First-principles data

rhombohedral KSnSbAs2 [R3m] was studied in HSE06, where its cell volume per atom equals 28.9 A^3/atom.
Within r²SCAN, Heusler Ru2MnSb is found to have a cell volume per atom of 15.0 A^3/atom.
brucite MDH was studied in r2SCAN+rVV10, where its cell volume per atom equals 7.8 A^3/atom. In experiments on it, the volume is 8.15 Å³/atom (diffraction).
Within r2SCAN+rVV10, KIr2Te2 [I4/mmm] is found to have a cell volume per atom of 22.8 A^3/atom.